Computed values

| crystal | symmetry | method | result | experimental value |
|---|---|---|---|---|
| tetragonal BeMgS₂ | I4̄2d | r2SCAN | K_0 76 GPa | - |
| tetragonal Ir₂NbTi | P4/mmm | PBEsol+DMFT at 600 K with a fixed double counting, paramagnetic | energy gap from paramagnetic DMFT 0.0 eV; m*/m_band (DMFT) 1.08; linear specific-heat coefficient γ (DMFT, per f.u.) 3.7 mJ/(mol K²); instantaneous on-site magnetic moment m_inst (DMFT) 1.711 μ_B; long-time local moment from DMFT 0.04 μ_B | - |
| MgScAlO4 | P2/m | a learned potential, Reuss's bound at 300 K, on a structure that the potential relaxed and DFT didn't | MLIP-predicted bulk modulus (Reuss average) at 300 K 175.1 GPa | MgScAlO4 (rhombohedral YbFe2O4-type layered, R-3m): bulk modulus 143 GPa (300 K, high-pressure synchrotron powder XRD) |
| rhombohedral AsO₃Sc | R3m | HSE06 | net spin moment 0.00 μB/atom | - |